Within r2SCAN, of the electrons alone, at long wavelengths, IO$_{4}$Y [Pca2$_{1}$] is found to have a refr. index of 2.058 and a n$_{max}$ − n$_{min}$ of 0.118.
trinickel nitride [P6$_{3}$22] was studied in phonons alone in PBEsol, at 300 K, where its electronic mean free path ℓ at T = 300 K equals 6.4 nm.
Within r2SCAN, for the best-conducting or the mean polarisation, intermetallic Rh$_{5}$Cd$_{2}$In$_{37}$ [P422] (wavelength: 633, thickness: 10) is found to have a ħω_p of the lowest plasmon (most conductive polarisation or polarisation average) of 12.44 eV.
plumbous sulfate [I4$_{1}$/a] was studied in r2SCAN, where its mean atomic volume equals 13 Å³/atom.
the strontium platinum boride SrPtB [P-6m2] (wavelength: 532, thickness: 10) was studied in PBEsol, for the best-conducting or the mean polarisation, where its ħω_p of the lowest plasmon (most conductive polarisation or polarisation average) equals 7.86 eV.
CsH$_{3}$Se$_{10}$Si$_{4}$ [P-1] was studied in r2SCAN+rVV10, where its mean atomic volume equals 26 Å³/atom.
Within a calculation of effective masses (r2SCAN on HSE06's structure, without spin-orbit coupling), the barium mercury tungsten oxide Ba$_{2}$HgWO$_{6}$ [I4/m] is found to have a splitting between the spin-up and spin-down valence band maxima of 0.00 eV.
Within r2SCAN+D4, BSeBr [Pnma] is found to have a calculated density of 3.68 g/cm3 and a formation energy ΔE$_{cp}$ relative to the most competing phases of 52 meV atom⁻¹.
PtSe [P42/mmc] was studied in r2SCAN, where its κ$_{L}$ (avg., isotopically pure, 300 K, r2SCAN-BTE) equals 39.28 W m⁻¹ K⁻¹, its proportion of heat-carrying phonon scattering due to four-phonon interactions in an r2SCAN BTE calculation at 300 K equals 9 % and its relative increase in r²SCAN κ$_{lat}$ at T = 300 K on removing phonon-isotope scattering equals 2.6 %.
Within r2SCAN+rVV10, the cesium rubidium palladium telluride CsRbPd$_{2}$Te$_{4}$ [C222$_{1}$] is found to have a mean atomic volume of 35 Å³/atom.
Within HSE06, BaBr$_{6}$O$_{2}$U [P-1] is found to have a calculated band gap of 2.8 eV.
Within r2SCAN+rVV10, intermetallic MoTc$_{4}$ [P-3m1] is found to have a calculated density of 11.17 g/cm3, a formation energy ΔE$_{cp}$ relative to the most competing phases of 93 meV atom⁻¹, a cohesive energy of the solid of 6.40 eV/atom and a DOS at the Fermi level of 0.81 per eV per atom.
Within r2SCAN, for the best-conducting or the mean polarisation, the lithium magnesium gold germanide LiMg$_{4}$Au$_{5}$Ge$_{5}$ [Imm2] is found to have a ħω_p of the lowest plasmon (most conductive polarisation or polarisation average) of 2.53 eV.
the potassium bismuth oxide KBiO$_{2}$ [C2/c] was studied in HSE06, where its calculated band gap equals 2.9 eV.
intermetallic LaMg$_{2}$Ni [Cmcm] was studied in r2SCAN, where its ΔH$_{f}$ equals -0.2 eV/atom.
Ge$_{3}$PbTe$_{4}$ [R3m] was studied in r2SCAN, averaged at 300 K, where its mean hole effective mass m$_{h}$* equals 0.31 m_e.
Experiment gives PtB (hexagonal, P63/mmc) a density of 17.25 g/cm³ (theoretical density from lattice). platinum monoboride [R-3m] was studied in r2SCAN, where its calculated density equals 14.69 g/cm3, its formation energy ΔE$_{cp}$ relative to the most competing phases equals 13 meV atom⁻¹, its cohesive energy of the solid equals 6.14 eV/atom and its DOS at the Fermi level equals 0.19 per eV per atom.
Within r2SCAN, BCsSe$_{2}$ [C2/c] is found to have a high-frequency dielectric constant ε$_{∞}$ (r2SCAN) of 4.12.
Within HSE06, GaHKSb [P6$_{3}$mc] is found to have a ΔH$_{f}$ of -0.4 eV/atom.
LiMgI [Cmcm] was studied in r2SCAN+rVV10, where its mean atomic volume equals 27 Å³/atom.
Within r2SCAN, dilithium sulfate [P6$_{3}$/m] is found to have a high-frequency dielectric constant of 2.14.
intermetallic Sc$_{2}$Zr$_{3}$Bi$_{3}$ [P6$_{3}$/mcm] was studied in PBE, where its magnetization M equals 0.0 μB per atom.
Within r2SCAN, the lithium zirconium telluride LiZrTe$_{2}$ [P6$_{3}$/mmc] is found to have a magnetization M of 0.2 μB per atom.
Ta2WTe6 [P3m1] was studied in r2SCAN, for the best-conducting or the mean polarisation, where its photon energy at which the interband ε$_{2}$ reaches 1 for the best-conducting or the mean polarization equals 0.53 eV and its ħω_p of the lowest plasmon (most conductive polarisation or polarisation average) equals 19.19 eV.
Within r2SCAN, the potassium strontium niobium oxide KSrNb$_{2}$O$_{6}$ [P4/mmm] is found to have a calculated band gap of 0.0 eV.
Within r2SCAN, Cl$_{2}$NbS$_{2}$ [C2/m] is found to have a high-frequency dielectric constant of 5.14.
Se$_{3}$Si$_{4}$ [R-3] was studied in r2SCAN+rVV10, where its calculated density equals 3.43 g/cm3, its formation energy ΔE$_{cp}$ relative to the most competing phases equals 39 meV atom⁻¹ and its cohesive energy of the solid equals 4.19 eV/atom.
Within the learned potential PET-OMATPES, at its own relaxed structure and not DFT's, the lithium cerium nickel arsenide Li$_{2}$CeNi$_{2}$As$_{2}$ [R-3m] is found to have an equilibrium volume predicted by a machine-learned interatomic potential of 16.24 Å³/atom, an E$_{f}$ (MLIP energies, MLIP-relaxed geometries) of -0.833 eV/atom and a formation energy with respect to competing phases, with relaxations and energies from the same ML interatomic potential of 45 meV atom⁻¹.
antimony orthophosphate [P2$_{1}$/m] was studied in r2SCAN, where its m$_{e}$* equals 2.46 m_e.
When CsGeI3 (R3m) is measured, the band gap is 1.63 eV. cesium triiodogermanate [Cmc2$_{1}$] was studied in r2SCAN+rVV10, where its calculated band gap equals 0.9 eV.
TaTc3C [Pm-3m] was studied in r2SCAN, where its ΔH$_{f}$ equals -0.1 eV/atom.
Within Boltzmann equation in r2SCAN, the strontium mercury uranium oxide Sr$_{2}$HgUO$_{6}$ [R-3m] (temperature: 300) is found to have an average κ$_{L}$ at 300 K (BTE, r2SCAN) of 6.42 W m⁻¹ K⁻¹ and a fractional contribution of intermode tunnelling to κ$_{ph}$ at T = 300 K from the phonon Boltzmann equation in r2SCAN of 3 %.